## tetragonal Au$_2$CoO$_2$S$_2$Sr$_2$ (I4/mmm, no. 139)
MACE-MPA-0 (machine-learned potential) results
remark: without LO-TO splitting
highest zone-center phonon: 368 cm⁻¹

## monoclinic ordered Si$_{0.5}$Ge$_{0.5}$ (P2$_1$, no. 4)
r2SCAN results
remark: without LO-TO splitting
highest zone-center phonon: 472 cm⁻¹
expt.: Si0.5Ge0.5 (diamond-type random alloy, Fd-3m): highest zone-centre phonon = 490 cm⁻¹ (film, 300 K, Raman scattering)

## orthorhombic CHf$_3$ (Immm, no. 71)
MACE-MPA-0 (machine-learned potential) results
remark: without LO-TO splitting
highest zone-center phonon: 487 cm⁻¹

## tetragonal In$_3$NP$_2$ (I-4m2, no. 119)
PBEsol results
remark: without LO-TO splitting
highest zone-center phonon: 416 cm⁻¹

## cubic Co$_2$FeGa (Fm-3m, no. 225), uniaxially strained by -1.5% along [111]
CHGNet 0.3.0 (machine-learned potential) results
remark: without LO-TO splitting
highest zone-center phonon: 174 cm⁻¹

## Be2HgSSe2 (Cmc21)
PBEsol results
remark: without LO-TO splitting
highest zone-center phonon: 541 cm⁻¹

## BaSrGe (F-43m)
LDA results
remark: without LO-TO splitting
highest zone-center phonon: 110 cm⁻¹

## Ag2P2O7 (C2/m), +3.38% shear strain between [001] and [010]
MACE-MPA-0 (machine-learned potential) results
remark: without LO-TO splitting
highest zone-center phonon: 988 cm⁻¹

## hexagonal Au$_3$Pt$_2$Sr (P6/mmm, no. 191)
BEEF-vdW results
remark: without LO-TO splitting
highest zone-center phonon: 176 cm⁻¹

## orthorhombic CSn$_3$ (Imm2, no. 44)
PBEsol results
remark: without LO-TO splitting
highest zone-center phonon: 1473 cm⁻¹

## ZnNb2B6 (P6/mmm)
HSE06 results
remark: without LO-TO splitting
highest zone-center phonon: 891 cm⁻¹

## tetragonal O$_2$Zr, uniaxially strained by -2% along [001]
PBEsol results
remark: without LO-TO splitting
highest zone-center phonon: 664 cm⁻¹
expt.: unstrained O2Zr (tetragonal, P42/nmc): highest zone-centre phonon = 648 cm⁻¹ (powder, Raman spectroscopy)